Calculated properties

Within WC, an isolated sheet of HgSiCSe (under an in-plane biaxial strain of +3%) is found to have a DOS near E$_F$ (about ±0.2 eV) of 0.391 states/eV per atom. Within WC, HfTiTaN$_3$ (P3m1, no. 156) is found to have a DOS near E$_F$ (about ±0.2 eV) of 0.366 states/eV per atom. Within PBE, Ta$_4$NbC$_5$ (R$\bar{3}$m, no. 166) (uniaxial [0001] strain of -3%) is found to have a DOS near E$_F$ (about ±0.2 eV) of 0.356 states/eV per atom, a strain energy E$_s$ of 14.30 meV atom⁻¹ and an axial stress under uniaxial loading (tensile positive) of -13.65 GPa. Within AM05, Cr6GaAl (Pm-3) (on the lattice of Mo6GaAl) (remark: doubtful) is found to have a DOS near E$_F$ (about ±0.2 eV) of 0.862 states/eV per atom. Within PBE, an isolated sheet of Fe$_2$SbCl is found to have a DOS near E$_F$ (about ±0.2 eV) of 0.403 states/eV per atom, a spin polarization ratio near the Fermi energy of 23.12 % and a largest local spin magnetic moment μ$_{spin}$ of 2.491 μB. Within PBE+D3, indium(II) telluride (InTe) (Fm$\bar{3}$m, no. 225) (at p = 6 GPa) is found to have a DOS near E$_F$ (about ±0.2 eV) of 0.413 states/eV per atom. Within r²SCAN+D3(BJ), ZrMoN$_2$ (P$\bar{3}$m1, no. 164) (remark: doubtful) is found to have a DOS near E$_F$ (about ±0.2 eV) of 0.304 states/eV per atom. Within PBEsol, TiIrAl$_2$ (I4/mmm, no. 139) is found to have a DOS near E$_F$ (about ±0.2 eV) of 0.825 states/eV per atom, an average electron speed at the Fermi level of 2.663 10⁵ m/s, a spin polarization ratio near the Fermi energy of 77.70 % and a largest local spin magnetic moment μ$_{spin}$ of 0.929 μB. Al2SbP (R-3m) was studied in PBE, where its DOS near E$_F$ (about ±0.2 eV) equals 0.384 states/eV per atom, its average electron speed at the Fermi level equals 8.594 10⁵ m/s, its unscreened plasma energy averaged over polarisation directions equals 6.540 eV, its in-plane Drude plasma frequency equals 6.830 eV, its free-carrier plasma energy in the c direction equals 5.915 eV and its ρ$_{0λ}$ averaged over transport directions equals 11.21 10⁻¹⁶ Ω m². Within vdW-DF2, copper dibromide (CuBr$_2$) (P$\bar{3}$m1, no. 164) is found to have a DOS near E$_F$ (about ±0.2 eV) of 1.205 states/eV per atom, an average electron speed at the Fermi level of 1.687 10⁵ m/s, a spin polarization ratio near the Fermi energy of -75.66 % and a largest local spin magnetic moment μ$_{spin}$ of 0.355 μB. Measurements on CuBr2 (C2/m) find an ordered moment of 0.39 μB (for Cu, at 1.8 K, by neutron diffraction, on a powder). AgInAu$_2$Sn (P3m1, no. 156) (at p = 2 GPa) was studied in revPBE, where its DOS near E$_F$ (about ±0.2 eV) equals 0.341 states/eV per atom. Within PBE, SrCuOSe (Cmcm, no. 63) (at the lattice parameters of SrCuOS) is found to have a DOS near E$_F$ (about ±0.2 eV) of 0.287 states/eV per atom. Ir$_4$SiGe$_3$ (Pm, no. 6) was studied in WC, where its DOS near E$_F$ (about ±0.2 eV) equals 0.522 states/eV per atom. Within PBEsol, MnRu$_2$CoGe$_2$ (P3m1, no. 156) is found to have a DOS near E$_F$ (about ±0.2 eV) of 0.474 states/eV per atom, a spin polarization ratio near the Fermi energy of 73.01 % and a largest local spin magnetic moment μ$_{spin}$ of 3.013 μB. PdRuSi (P$\bar{6}$2m, no. 189) ((0001) plane strained biaxially by +1%) was studied in PBEsol, where its DOS near E$_F$ (about ±0.2 eV) equals 0.905 states/eV per atom, its spin polarization ratio near the Fermi energy equals -7.68 %, its largest local spin magnetic moment μ$_{spin}$ equals 0.217 μB, its strain energy E$_s$ equals 1.711 meV atom⁻¹ and its average in-plane stress (tensile positive) equals 2.292 GPa. rock salt zirconium(IV) carbide was studied in PW91, where its DOS near E$_F$ (about ±0.2 eV) equals 0.153 states/eV per atom and its average electron speed at the Fermi level equals 5.603 10⁵ m/s. Th$_2$In (I4/mcm, no. 140) was studied in r²SCAN+SOC, where its DOS near E$_F$ (about ±0.2 eV) equals 0.927 states/eV per atom. CSi$_7$ (P3m1, no. 156) was studied in SCAN, where its DOS near E$_F$ (about ±0.2 eV) equals 0.078 states/eV per atom. Within WC, MnFePd2 (P4/mmm) (on the lattice of MnFeNi2) is found to have a DOS near E$_F$ (about ±0.2 eV) of 1.076 states/eV per atom, an average electron speed at the Fermi level of 3.150 10⁵ m/s, a spin polarization ratio near the Fermi energy of 36.74 % and a largest local spin magnetic moment μ$_{spin}$ of 2.407 μB. PbSiGe$_2$ (P$\bar{4}$m2, no. 115) ((001) plane strained biaxially by +0.5%) was studied in r2SCAN, where its DOS near E$_F$ (about ±0.2 eV) equals 0.053 states/eV per atom, its strain energy E$_s$ equals 0.279 meV atom⁻¹ and its average in-plane stress (tensile positive) equals 0.508 GPa. ScMnNi$_4$In$_2$ (R$\bar{3}$m, no. 166) ((0001) plane strained biaxially by +0.75%) was studied in PBE, where its DOS near E$_F$ (about ±0.2 eV) equals 0.622 states/eV per atom, its spin polarization ratio near the Fermi energy equals -22.28 %, its largest local spin magnetic moment μ$_{spin}$ equals 3.631 μB, its strain energy E$_s$ equals 1.243 meV atom⁻¹ and its average in-plane stress (tensile positive) equals 1.835 GPa. Within PBE, Pt$_3$Cd$_3$Pb$_2$ (Pmm2, no. 25) (at the lattice parameters of Pt$_3$Cd$_3$Sn$_2$) (remark: doubtful) is found to have a DOS near E$_F$ (about ±0.2 eV) of 0.390 states/eV per atom. Within PBE+D3(BJ), CuO2 (Cmcm) is found to have a DOS near E$_F$ (about ±0.2 eV) of 0.969 states/eV per atom. Within PW91, Li$_3$Zn (Fm$\bar{3}$m, no. 225) (at the lattice parameters of Li$_3$Au) is found to have a DOS near E$_F$ (about ±0.2 eV) of 0.451 states/eV per atom, an average electron speed at the Fermi level of 7.455 10⁵ m/s, a G$_{Hill}$ of 9.88 GPa, a Young's modulus (Voigt–Reuss–Hill average) of 26.61 GPa, an elastic tensor component C$_{11}$ of 31.90 GPa and an elastic tensor component C$_{12}$ of 27.19 GPa. HfTa$_2$C$_3$ (P$\bar{3}$m1, no. 164) ((0001) plane strained biaxially by -2.4%) was studied in r2SCAN, where its DOS near E$_F$ (about ±0.2 eV) equals 0.266 states/eV per atom. ZrTaCSi (R3m, no. 160) was studied in PBEsol, where its DOS near E$_F$ (about ±0.2 eV) equals 0.618 states/eV per atom and its average electron speed at the Fermi level equals 4.190 10⁵ m/s. Zn5S4Se (Immm) was studied in PBE (remark: doubtful), where its DOS near E$_F$ (about ±0.2 eV) equals 0.143 states/eV per atom. Ni3Pt (Pm-3m) (on the lattice of Ni3Fe) was studied in r2SCAN, where its DOS near E$_F$ (about ±0.2 eV) equals 1.178 states/eV per atom, its spin polarization ratio near the Fermi energy equals -73.81 % and its largest local spin magnetic moment μ$_{spin}$ equals 0.765 μB. Within PBE+D3(BJ), arsenolamprite (arsenic) is found to have a DOS near E$_F$ (about ±0.2 eV) of 0.088 states/eV per atom. MoCo2 (Fd-3m) (on the lattice of TiCo2) was studied in PBEsol, where its DOS near E$_F$ (about ±0.2 eV) equals 1.689 states/eV per atom, its spin polarization ratio near the Fermi energy equals -19.40 % and its largest local spin magnetic moment μ$_{spin}$ equals 0.570 μB. Within PBE, Cd$_2$LiGe (F$\bar{4}$3m, no. 216) (at the lattice parameters of Mg$_2$LiGe) is found to have a DOS near E$_F$ (about ±0.2 eV) of 0.414 states/eV per atom and an average electron speed at the Fermi level of 9.094 10⁵ m/s. δ′-NbN (P63/mmc) (-1% biaxial strain in the (10-10) plane) was studied in revPBE, where its DOS near E$_F$ (about ±0.2 eV) equals 0.197 states/eV per atom and its average electron speed at the Fermi level equals 4.945 10⁵ m/s.